Calculations on a (010) thin film of Mg$_2$BN$_2$Br (≈10 Å thick, B → Ga substitution at the outermost B sites) with HSE06 hybrid DFT yield a calculated E$_g$ of 3.02 eV.

With SCAN+rVV10, we obtain for hexagonal MgSc$_6$Sn (space group P$\bar{6}$m2, no. 187) a ΔE$_f$ of -0.25 eV atom⁻¹.

With GW (G₀W₀@r2SCAN), we obtain for KReO4 (space group C2/c) a calculated largest eigenvalue gap in the neighborhood of the Fermi level of 7.078 eV and a calculated HOMO-LUMO energy gap ΔE$_{HL}$ of 7.078 eV.

With rev-vdW-DF2, we obtain for V$_{\mathrm{N}}^{0}$ (next to 5 Hf and 1 Zr) in monoclinic ordered Hf$_{1.5}$Zr$_{0.5}$N (space group C2/m, no. 12) (36-atom supercell, referenced to the pure elements) (remark: doubtful: it includes the strain energy of another functional's geometry) an E$_f$ of 4.31 eV.

With r2SCAN+rVV10, we obtain for monoclinic Zr$_3$CoBi (space group P2$_1$/m, no. 11) an atomic volume of 21.0 Å^3/atom.

With HSE06+D3, we obtain for monoclinic ordered BiSe$_{0.75}$S$_{1.25}$ (space group Cm, no. 8) an atomic volume of 25.7 Å^3/atom.

With DFT (PBEsol), we obtain for Sb substituting for S (next to 1 Bi and 2 In) in Bi2InS4I (space group C2/m) (1 in 24) a substitution energy of 2.35 eV.

With r2SCAN meta-GGA, we obtain for As substituting for S in pyrite-type RuS2 (space group Pa-3) (1 in 16) a calculated largest eigenvalue gap in the neighborhood of the Fermi level of 0.732 eV and a calculated HOMO-LUMO energy gap ΔE$_{HL}$ of 0.000 eV. Measurements on undoped RuS2 (Pa-3) find a band gap of 1.3 eV (single crystal, optical).

With r2SCAN+D3(BJ)+SOC, we obtain for a neutral F interstitial in Hf2Pt2Se5Te3 (space group Pm) (24-atom cell, from the pure elements) (remark: doubtful: it includes the strain energy of another functional's geometry) an E$_f$ of -2.18 eV.

With HSE06 hybrid DFT, we obtain for Fe2Sb2SeS (space group P-1) a S–neighbour distance averaged over the 3 closest atoms of 2.239 Å.

With r2SCAN meta-GGA, we obtain for the tetragonal Mo$_5$Al$_3$ (001) surface (space group I4/mcm, no. 140) (6.6 Å slab) a D(E) averaged from about 0.2 eV below to about 0.2 eV above E$_F$ of 0.717 states/eV per atom.

Calculations on Se$_{\mathrm{I}}$ (site 1 of 3) in orthorhombic ordered Cs$_{0.2}$Rb$_{0.8}$I (space group Immm, no. 71) (1/15 substitution) with DSH yield a calculated HOMO-LUMO energy gap ΔE$_{HL}$ of 3.823 eV, a total spin magnetic moment of the cell of 1 μ_B and a largest atomic spin magnetic moment of 0.878 μ_B.

With DFT (PBEsol), we obtain for the (110) surface of HfRuSb (space group F-43m) (17.7 Å film) a work function φ of 4.13 eV.

Calculations on Cd$_{\mathrm{Ga}}$ (4-fold site) in rhombohedral Ba$_6$Ga$_5$N (space group R$\bar{3}$c, no. 167) (1/10 substitution) with HSE06 hybrid DFT (remark: doubtful: the average over energy may be far from the value at the Fermi level itself, and can even change the other way) yield a D(E) averaged from about 0.4 eV below to about 0.4 eV above E$_F$ of 0.408 states/eV per atom.

Calculations on the hexagonal Nb$_4$B$_2$SnS (11$\bar{2}$0) surface (space group P$\bar{6}$m2, no. 187) (8.2 Å slab) with r2SCAN+SOC yield a D(E) averaged from about 0.2 eV below to about 0.2 eV above E$_F$ of 0.563 states/eV per atom.

Calculations on AgAlS2 (space group P3m1) with HSE06 hybrid DFT yield a calculated largest eigenvalue gap in the neighborhood of the Fermi level of 2.855 eV and a calculated HOMO-LUMO energy gap ΔE$_{HL}$ of 2.855 eV. In the lab, AgAlS2 (I-42d) shows a band gap of 3.13 eV (single crystal, room-temperature gap).

With PET-MAD-S 1.6 (machine-learned potential), we obtain for the rhombohedral Ca$_3$La$_2$ (11$\bar{2}$0) surface (space group R$\bar{3}$m, no. 166) (3.7 Å slab) a surface formation energy of 0.69 J m⁻².

Calculations on AlGaGe4Sb2 (space group I-4) with PET-OMat-S (machine-learned potential) yield a polycrystalline shear modulus in the Voigt-Reuss-Hill approximation of 29.51 GPa, a VRH-averaged elastic modulus E of 73.26 GPa, a highest Γ-point phonon frequency of the simulation cell of 338.1 1/cm, an enthalpy of mixing ΔH$_{mix}$ from the I$\bar{4}$2d end members GaGe$_2$Sb and AlGe$_2$Sb of 1.195 meV per atom, an isotropic Poisson ratio (VRH) of 0.241 and an empirical-model Hv of 4.456 GPa.

With HSE06 hybrid DFT, we obtain for a neutral Zn vacancy in Cd2ZnTe3 (space group P1) (36-atom cell) a calculated largest eigenvalue gap in the neighborhood of the Fermi level of 1.623 eV and a calculated HOMO-LUMO energy gap ΔE$_{HL}$ of 0.000 eV.

With r2SCAN meta-GGA, we obtain for MoTlO4 (space group Cmmm) a net spin moment of 0.17 μB per atom.

Calculations on monoclinic YCuAs$_2$ (space group C2/m, no. 12) with r2SCAN+rVV10 yield a D(E) averaged from about 0.4 eV below to about 0.4 eV above E$_F$ of 0.187 states/eV per atom.

With DFT-LDA, we obtain for Mg$_{\mathrm{Zn}}^{0}$ (site 2 of 3) in trigonal MgCd$_2$Zn$_3$S$_6$ (space group P3m1, no. 156) (48-atom host supercell) a calculated largest eigenvalue gap in the neighborhood of the Fermi level of 1.282 eV and a calculated HOMO-LUMO energy gap ΔE$_{HL}$ of 1.282 eV.

Calculations on SrLaCuTe3 (space group P21/m) with PET-OMat-S (machine-learned potential) yield a polycrystalline shear modulus in the Voigt-Reuss-Hill approximation of 16.27 GPa, a VRH-averaged elastic modulus E of 42.14 GPa, an isotropic Poisson ratio (VRH) of 0.295, a polycrystalline longitudinal sound velocity of 3.174 km s⁻¹, an aggregate shear-wave velocity V$_S$ of 1.712 km s⁻¹ and a Debye characteristic temperature from elastic data of 176.4 K.

With DFT (PBEsol), we obtain for orthorhombic NbW$_2$Mo (space group Immm, no. 71) a Debye characteristic temperature from elastic data of 389.4 K.

Calculations on orthorhombic Ag$_2$SiTe$_3$ (space group Cmc2$_1$, no. 36) with HSE12s yield an electron band mass of 0.16 m₀.

With DFT-LDA, we obtain for the ThCr2Si2-type LaCo$_2$P$_2$ (101) surface (space group I4/mmm, no. 139) (3.5 Å slab) a net spin moment of 0.16 μB per atom.

With BEEF-vdW, we obtain for Cu$_{\mathrm{Pt}}^{0}$ in monoclinic Pt$_2$NiAgCu$_8$ (space group P2/m, no. 10) (24-atom supercell, referenced to the pure elements) (remark: doubtful: it includes the strain energy of another functional's geometry) an E$_f$ of 0.14 eV.

Calculations on a 2D sheet of Hf$_4$ZrSe$_8$Te$_2$ with sX-LDA yield an ionization energy of 5.47 eV.

Calculations on the tetragonal IrPt (001) surface (space group I4$_1$/amd, no. 141) (3.9 Å slab) with DFT (PBEsol) yield a surface formation energy of 2.71 J m⁻².

With HSE06 hybrid DFT, we obtain for Hg$_{\mathrm{Zn}}$ (next to 2 Zn) in triclinic Sr$_3$Zn$_3$Ga (space group P$\bar{1}$, no. 2) (1/12 substitution) a D(E) averaged from about 0.4 eV below to about 0.4 eV above E$_F$ of 0.544 states/eV per atom.

With DFT (PBEsol), we obtain for Cu2Ag3PdSn2 (space group Pm) a calculated E$_g$ of 0.00 eV.

Calculations on the monoclinic Ga$_2$Al$_2$NP$_3$ (010) surface (space group Cm, no. 8) (5.5 Å slab) with HSE06 hybrid DFT yield an electron affinity (EA) of 4.48 eV.